DFT results

formula; symmetry; system; method; remark; effective mass of electrons [m_e]; measured
BaTiO2S; Pm; -2.4% uniaxial strain along [010]; GGA-PBEsol; doubtful; 1.09; -
monoclinic ordered Sn0.5Si0.5O2; #3; uniaxial [100] strain of +1.5%; r2SCAN meta-GGA; -; 0.48; -
orthorhombic Ba2ZrTiO6; #38; -; rSCAN; doubtful: the result may have an error that comes from the set-up or the analysis; 1.32; -
rhombohedral Bi2FeAlO6; #146; uniaxial [0001] strain of +1%; PW91; doubtful; 7.65; -
monoclinic ordered CdS0.25Se0.75; #8; uniaxial [010] strain of +1%; GGA-PBEsol; -; 0.07; -
orthorhombic TaNbO5; #26; uniaxial [100] strain of -4.5%; GGA-PBEsol; -; 0.62; -
monoclinic ordered Sc0.8In0.2N; #12; -; GGA-PBE; -; 0.41; -
trigonal ordered AlSe0.75S0.25; #156; -; r2SCAN+D3(BJ); -; 0.49; -
ordered Cd0.5Hg0.5Br2; -; freestanding sheet, +3.2% in-plane uniaxial strain perpendicular to the shortest lattice vector, other dimensions fixed; GGA-PBE; -; 0.48; -
cubic SrTiO3; Pm-3m; at 7.5 GPa; r2SCAN meta-GGA; -; 0.60; SrTiO3 (Pm-3m): electron mass 1.8 mₑ (roughly, a density-of-states mass, at light doping, below 9 K, from the electronic specific heat, on Nb-doped single crystals)
trigonal In2GaP3; #156; -; DFT-LDA; -; 0.07; -
niningerite (magnesium sulfide); -; strained +3.6% in shear between [001] and [110]; GGA-PBE; doubtful; 0.35; -